Task: estimate the r2SCAN+rVV10 result for Al6NiPtTi4 in Imm2 (+0.5% (001) biaxial strain).
Answer: mean density of states in a window of roughly ±0.4 eV centred on E_F 0.659 states/eV per atom, total energy per atom referenced to zero strain 0.588 meV atom⁻¹ and mean biaxial stress (tension positive) 1.151 GPa

Q: What does r2SCAN+D3(BJ) give for Ta8SeS3 in I4mm (at 6 GPa)?
A: The mean density of states in a window of roughly ±0.4 eV centred on E_F is 0.448 states/eV per atom.

Q: What does r2SCAN give for Cu2CdGeS2Te2 in Ama2 (+2.4% biaxial strain in the (100) plane)?
A: The mean density of states in a window of roughly ±0.4 eV centred on E_F is 0.152 states/eV per atom, the total energy per atom referenced to zero strain is 9.622 meV atom⁻¹ and the mean biaxial stress (tension positive) is 2.593 GPa.

Q: What does rMS-RPBEl give for Te4W3 in P6_3/m?
A: The mean density of states in a window of roughly ±0.4 eV centred on E_F is 0.592 states/eV per atom.

Task: estimate the rev-vdW-DF2 result for Cu3Fe2Ge in P6_3/mmc.
Answer: mean density of states in a window of roughly ±0.4 eV centred on E_F 0.625 states/eV per atom, spin polarization ratio near the Fermi energy -47.64 % and maximum atom-resolved spin moment 2.543 Bohr magnetons

Task: estimate the r2SCAN result for B3C5U4 in Pmm2 (+1.2% uniaxial strain parallel to [100]).
Answer: mean density of states in a window of roughly ±0.4 eV centred on E_F 1.144 states/eV per atom, total energy per atom referenced to zero strain 1.303 meV atom⁻¹ and longitudinal stress in uniaxial tension (+) or compression (−) 2.721 GPa

Task: estimate the WC result for AuInSr in Pnma (+0.75% (001) biaxial strain).
Answer: mean density of states in a window of roughly ±0.4 eV centred on E_F 0.503 states/eV per atom

Task: estimate the r2SCAN+SOC result for RuSiTi in Pnma (under biaxial strain of -4.5% in the (001) plane, other dimensions fixed).
Answer: mean density of states in a window of roughly ±0.4 eV centred on E_F 0.449 states/eV per atom

Task: estimate the PBEsol result for Ni3RuSi5V3 in R3m.
Answer: mean density of states in a window of roughly ±0.4 eV centred on E_F 0.656 states/eV per atom, spin polarization ratio near the Fermi energy -0.24 % and maximum atom-resolved spin moment 0.191 Bohr magnetons

Q: What does PBEsol give for FeRh2In in P4/mmm (spins up-up-down)?
A: The mean density of states in a window of roughly ±0.4 eV centred on E_F is 0.842 states/eV per atom, the spin polarization ratio near the Fermi energy is -25.45 %, the maximum atom-resolved spin moment is 3.206 Bohr magnetons and the energy difference E − E(ferromagnetic start) is -37.29 meV per Fe atom.

Q: What does TASK give for Ca3Cr2O7 in I4/mmm (remark: not the ground state)?
A: The mean density of states in a window of roughly ±0.4 eV centred on E_F is 0.386 states/eV per atom, the spin polarization ratio near the Fermi energy is 100 % and the maximum atom-resolved spin moment is 2.115 Bohr magnetons.

Task: estimate the r2SCAN result for ordered Hf0.75Zr0.25Se1.75Te0.25 in P3m1.
Answer: mean density of states in a window of roughly ±0.4 eV centred on E_F 0.170 states/eV per atom

Task: estimate the MS1 result for CrNbSi6Ta4 in P2/m.
Answer: mean density of states in a window of roughly ±0.4 eV centred on E_F 0.531 states/eV per atom, spin polarization ratio near the Fermi energy -0.53 % and maximum atom-resolved spin moment 2.840 Bohr magnetons

Task: estimate the PBEsol result for Co2Ir in P-3m1.
Answer: mean density of states in a window of roughly ±0.4 eV centred on E_F 1.222 states/eV per atom and maximum atom-resolved spin moment 1.616 Bohr magnetons

Task: estimate the optPBE-vdW result for FeCo2Ni9 in P4/mmm (at 8 GPa).
Answer: mean density of states in a window of roughly ±0.4 eV centred on E_F 1.265 states/eV per atom, spin polarization ratio near the Fermi energy -69.98 % and maximum atom-resolved spin moment 2.762 Bohr magnetons

Task: estimate the HSE06 result for HfPd in Pmma (fixed TiPd cell).
Answer: mean density of states in a window of roughly ±0.4 eV centred on E_F 0.524 states/eV per atom

Task: estimate the AM05 result for MnO8Sn2Ta in Cmmm.
Answer: mean density of states in a window of roughly ±0.4 eV centred on E_F 0.175 states/eV per atom, spin polarization ratio near the Fermi energy 99.42 % and maximum atom-resolved spin moment 3.576 Bohr magnetons

Task: estimate the LDA result for Si3C2Ge in C222 (at 3 GPa).
Answer: mean density of states in a window of roughly ±0.4 eV centred on E_F 0.107 states/eV per atom

Q: What does TM give for Ti8FeCo3In4 in P1 (at 12 GPa)?
A: The mean density of states in a window of roughly ±0.4 eV centred on E_F is 0.868 states/eV per atom.

Q: What does r2SCAN+rVV10 give for NbSTe in Cm (under 6 GPa) (remark: doubtful: the average over energy may be far from the value at the Fermi level itself, and can even change the other way)?
A: The mean density of states in a window of roughly ±0.4 eV centred on E_F is 0.611 states/eV per atom.

Task: estimate the LDA result for AgNi4Se8 in F-43m (+2.4% uniaxial deformation along [111], cell otherwise fixed).
Answer: mean density of states in a window of roughly ±0.4 eV centred on E_F 0.633 states/eV per atom

Task: estimate the LDA result for MnV2S2Se2 in C2/m (spins 120° spiral).
Answer: mean density of states in a window of roughly ±0.4 eV centred on E_F 0.942 states/eV per atom, maximum atom-resolved spin moment 1.677 Bohr magnetons and energy relative to the ferromagnetically initialized state 63.45 meV per Mn atom

Q: What does HSE06 give for CoFeNi10Pd4 in C2/m (-0.5% uniaxial strain parallel to [010])?
A: The mean density of states in a window of roughly ±0.4 eV centred on E_F is 0.344 states/eV per atom, the spin polarization ratio near the Fermi energy is -41.10 % and the maximum atom-resolved spin moment is 3.304 Bohr magnetons.

Experiment gives GeLaMn (P4/nmm) an ordered moment of 3.58 μB (for Mn, 2 K, neutron powder diffraction).
Q: What does LDA give for GeLaMn in Pmmn (90° spin spiral)?
A: The mean density of states in a window of roughly ±0.4 eV centred on E_F is 1.085 states/eV per atom and the maximum atom-resolved spin moment is 2.294 Bohr magnetons.

Task: estimate the SOGGA11 result for HfTa2W8 in C2/m.
Answer: mean density of states in a window of roughly ±0.4 eV centred on E_F 0.526 states/eV per atom

Q: What does r2SCAN give for Ti3TaNb2GeSi2 in Imm2?
A: The mean density of states in a window of roughly ±0.4 eV centred on E_F is 0.738 states/eV per atom and the configurational energy (Amm2 ordering taken as zero) is -0.097 meV atom⁻¹.

Q: What does r2SCAN give for CrOsRu4Ta6 in Immm (under 6 GPa)?
A: The mean density of states in a window of roughly ±0.4 eV centred on E_F is 0.805 states/eV per atom.

Task: estimate the EV93 result for Al5NbTi6 in P2/m.
Answer: mean density of states in a window of roughly ±0.4 eV centred on E_F 0.827 states/eV per atom

Task: estimate the PBEsol result for NaLiAgF6 in P-31c (remark: doubtful: the average over energy may be far from the value at the Fermi level itself, and can even change the other way).
Answer: mean density of states in a window of roughly ±0.4 eV centred on E_F 0.612 states/eV per atom

Q: What does rVV10 give for MnTaMoIr in P42/mmc?
A: The mean density of states in a window of roughly ±0.4 eV centred on E_F is 0.598 states/eV per atom, the spin polarization ratio near the Fermi energy is 47.20 %, the maximum atom-resolved spin moment is 3.146 Bohr magnetons, the orbital moment m_orb of the most strongly magnetic element is 0.090 Bohr magnetons and the configurational energy (F-43m ordering taken as zero) is -38.92 meV atom⁻¹.

Q: What does optPBE-vdW give for Au2Ba3P4Zn2 in P-3m1 (-2% (0001) biaxial strain)?
A: The mean density of states in a window of roughly ±0.4 eV centred on E_F is 0.190 states/eV per atom and the mean biaxial stress (tension positive) is -2.300 GPa.

Q: What does PBEsol give for CoMnNi2 in Pmmm (+1.5% (001) biaxial strain)?
A: The mean density of states in a window of roughly ±0.4 eV centred on E_F is 1.280 states/eV per atom, the maximum atom-resolved spin moment is 2.924 Bohr magnetons, the total energy per atom referenced to zero strain is 6.197 meV atom⁻¹ and the mean biaxial stress (tension positive) is 6.161 GPa.